Compound & Symmetry & System & Method & Remark & Result & experiment \\
\hline
SrAg$_2$Sn$_3$ intermetallic & P6/mmm & - & HSEsol & - & softest optical mode frequency at q = 0 (negative if unstable) 27.39 cm⁻¹ & - \\
KCsMg$_2$As$_2$ (potassium cesium magnesium arsenide) & P4mm & - & GGA-PBEsol & - & electron effective mass m* 0.14 m0 & - \\
NaLiAgP (sodium lithium silver phosphide) & F$\bar{4}$3m & - & TASK & - & electron effective mass m* 0.16 m0 & - \\
SnSiGe2 & P-4m2 & -1.5% biaxial strain in the (001) plane & GGA-PBEsol & - & cell volume per atom 24 Å³/atom & - \\
BaSrAgZn intermetallic & R3m & - & SevenNet-l3i5 (machine-learned potential) & - & softest optical mode frequency at q = 0 (negative if unstable) 47.46 cm⁻¹ & - \\
NaTlBa$_2$Br$_6$ (sodium thallium barium bromide) & R3 & - & GGA-PBEsol & - & G$_{Hill}$ 4.10 GPa; Hill Young's modulus E$_H$ 11.37 GPa; second-order elastic constant C$_{11}$ 24.45 GPa; second-order elastic constant C$_{12}$ 16.93 GPa; second-order elastic constant C$_{13}$ 13.80 GPa & - \\
Y10CuAu & I4/mmm & - & r²SCAN & without LO-TO splitting & ω$_{max}$(Γ) 154 cm⁻¹ & - \\
AlF6RbSn & P1, triclinic & - & GGA-PBEsol & - & softest optical mode frequency at q = 0 (negative if unstable) 52.93 cm⁻¹; average electronic part of the relative permittivity 2.466; static refractive index n(0) averaged over directions 1.570 & - \\
TiVMo$_2$N$_2$ (titanium vanadium molybdenum nitride) & Imm2 & - & LDA & - & ΔE$_f$ -1.0 eV/atom & - \\
AgCuIn$_2$S$_2$Te$_2$ & C2 & - & GGA-PBEsol & - & bulk modulus 56 GPa & - \\
chalcostibite CuSbS$_2$ & - & - & PET-OMat-S (machine-learned potential) & - & cell volume per atom 21 Å³/atom & volume 20.69 Å³/atom (diffraction) \\
CsLiCdO$_2$ (cesium lithium cadmium oxide) & C2/m & - & HSE & - & theoretical E$_{gap}$ 2.9 eV & - \\
CsRbK$_4$Te$_2$H$_2$ & I4/mmm & uniaxially strained by -4.5% along [110] & r2SCAN+D3(BJ)-ATM & without LO-TO splitting & ω$_{max}$(Γ) 890 cm⁻¹ & - \\
antiperovskite Sc$_3$InN & - & uniaxially strained by -1.2% along [110] & HISS & - & softest optical mode frequency at q = 0 (negative if unstable) 159.4 cm⁻¹ & - \\
InSe & C2/m & -4.5% uniaxial strain along [001], other dimensions held & r2SCAN+D3(BJ) & doubtful: it relaxed to a cell whose proportions differ from the given one's by over 8% & strain energy 5.198 meV/atom; uniaxial stress (tension positive) -1.431 GPa & - \\
Ta$_2$V intermetallic & P4/nmm & in the unit cell of Ta$_2$Mo & HSE & - & softest optical mode frequency at q = 0 (negative if unstable) 45.63 cm⁻¹ & - \\